## SnPbZr$_2$O$_6$ in P4/mmm
PBE results
volume per atom: 14.6 Å^3/atom

## rhombohedral BiFeO$_3$ in R3c, +3% biaxial strain in (0001), no Poisson relaxation
PBE results
largest local spin magnetic moment μ$_{spin}$: 3.736 μB
total energy per atom referenced to zero strain: 19.14 meV per atom
mean in-plane stress (negative in compression): 7.613 GPa
measured: unstrained BiFeO3 (R3c): ordered moment 3.75 μB (for Fe)

## BaCaHf$_2$O$_6$ in P4/mmm
PBE results
remark: doubtful
hole effective mass m$_h$* harmonically averaged over directions: 1.253 m0

## Hf2Nb2N3 in R3m
PET-OMat-S (machine-learned potential) results
remark: without LO-TO splitting
ω$_{max}$(Γ): 567 cm^-1

## Fe3Co in Cmmm
LDA results
unit cell dimension a: 2.742 Å
cell parameter along the b axis: 3.899 Å
cell length c: 7.797 Å
density: 9.022 g/cm^3
mean distance to the closest neighbouring atom: 2.381 Å
d$_{min}$(Co–first shell): 2.380 Å

## Ca$_4$Pd$_4$NiAs$_5$ in Cmcm
PBE results
largest local spin magnetic moment μ$_{spin}$: 0.000 μB

## HfTiN2 in P4/mmm, -1% biaxial strain in the (100) plane
WC results
density of electronic states g(E) within roughly 0.2 eV on either side of the Fermi level: 0.385 states/eV per atom
mean Fermi velocity ⟨v$_F$⟩: 7.762 10⁵ m/s

## Al$_2$AsSb in P$\bar{4}$m2
PBE results
volume per atom: 26.7 Å^3/atom

## InGaAl2O6 in R3, +2% uniaxial strain along [0001], other dimensions held
r²SCAN results
calculated energy gap: 3.86 eV

## AlZr$_2$NbO$_8$ in I$\bar{4}$
PBEsol results
CBM effective mass: 1.34 m0

## WSSe in R3m
PBE+D3(BJ) results
remark: without LO-TO splitting
ω$_{max}$(Γ): 417 cm^-1
measured: WSSe (Janus 2H-type monolayer, P3m1): highest zone-centre phonon 420 cm⁻¹ (monolayer, 298 K, Raman)

## BiNbTe2 in P-3m1
PET-OMAD-S (machine-learned potential) results
remark: without LO-TO splitting
ω$_{max}$(Γ): 249 cm^-1

## GeSb$_2$Se$_4$, 2D slab, strained -2% along both in-plane axes
LDA results
total energy per atom referenced to zero strain: 6.345 meV per atom
mean in-plane 2D stress (positive = tensile): -2.813 N/m

## VAl$_3$O$_6$ in R3, +2% biaxial strain parallel to (0001)
PET-OMat-S+D3(BJ) (machine-learned potential) results
total energy per atom referenced to zero strain: 11.04 meV per atom
mean in-plane stress (negative in compression): 9.505 GPa

## YSbTe$_4$ in P$\bar{6}$m2
PBEsol results
calculated energy gap: 0.00 eV

## Mn$_2$AlC$_2$ in Cmmm
LDA results
remark: doubtful: it includes the strain energy of another functional's geometry
E$_f$: 0.34 eV/atom

## Zn$_4$S$_3$Se in Pm
Stillinger-Weber (force field) results
volume per atom: 20.7 Å^3/atom

## ZnSiSb2 in P4/mmm
PBE+SOC results
mean Fermi velocity ⟨v$_F$⟩: 10.03 10⁵ m/s

## SnSi$_3$CGe$_3$ in Cm, -0.75% biaxial strain parallel to (001)
GFN1-xTB (tight binding) results
total energy per atom referenced to zero strain: 0.889 meV per atom
mean in-plane stress (negative in compression): -0.956 GPa

## NaMnTiO$_4$ in Pnma
r²SCAN results
magnetic moment: 0.00 μ_B/atom

## WReS$_4$ in P$\bar{6}$m2, external pressure of 3 GPa
rev-vdW-DF2 results
unit cell dimension a: 3.132 Å
cell length c: 11.88 Å
density: 8.194 g/cm^3
mean distance to the closest neighbouring atom: 2.405 Å
d$_{min}$(Re–first shell): 2.402 Å
distance from rhenium to the furthest atom in its first coordination sphere: 2.402 Å

## MgZnGe$_2$O$_6$ in R3, +4.5% biaxial strain parallel to (0001)
HSE06@PBE results
calculated minimum vertical band gap: 3.846 eV

## Pt$_2$GeSi in P2$_1$/m
PBE results
E$_f$: -0.57 eV/atom

## Ge$_2$SeS in Pmc2$_1$
LDA results
volume per atom: 20.3 Å^3/atom

## WS$_2$, 2D slab, uniaxial strain ε$_{xx}$ = +4.5%, x ∥ shortest lattice vector
WC results
calculated minimum vertical band gap: 1.651 eV

## GeSSe, 2D slab, at the lattice parameters of SnSSe
PBEsol results
remark: doubtful
IP: 6.69 eV

## Au2ClBr in P4/mmm
PBE results
volume per atom: 21.5 Å^3/atom

## As$_8$Te$_9$ in R$\bar{3}$m
PBE+D3(BJ) results
density of electronic states g(E) within roughly 0.4 eV on either side of the Fermi level: 0.186 states/eV per atom

## In$_2$MnFeO$_6$ in R3
PBE results
remark: not the ground state
density: 6.363 g/cm^3
mean distance to the closest neighbouring atom: 2.003 Å
unit cell dimension a: 5.309 Å
cell length c: 14.00 Å
mean distance between the indium site and the 6 closest atoms: 2.223 Å

## In$_3$Ga$_2$P$_5$ in R3m
GFN1-xTB (tight binding) results
isotropic shear modulus μ (Hill approximation): 30.76 GPa
Young's modulus (Voigt–Reuss–Hill average): 80.54 GPa
elastic stiffness constant C$_{11}$: 113.5 GPa
elastic stiffness constant C$_{12}$: 48.23 GPa
elastic stiffness constant C$_{13}$: 44.93 GPa
elastic stiffness constant C$_{33}$: 131.5 GPa

## GeSi$_5$N$_8$ in I$\bar{4}$, -0.8% biaxial strain parallel to (001)
GFN1-xTB (tight binding) results
total energy per atom referenced to zero strain: 1.287 meV per atom
mean in-plane stress (negative in compression): -2.416 GPa

## Zr$_2$Ti$_2$CN$_3$ in R$\bar{3}$m
MACE-MPA-0 (machine-learned potential) results
elastic stiffness constant C$_{44}$: 165.3 GPa
Poisson's ratio (Voigt–Reuss–Hill average): 0.254
polycrystalline longitudinal elastic wave velocity v$_l$: 8.596 km s⁻¹
polycrystalline transverse sound velocity: 4.940 km s⁻¹
Debye characteristic temperature from elastic data: 733.1 K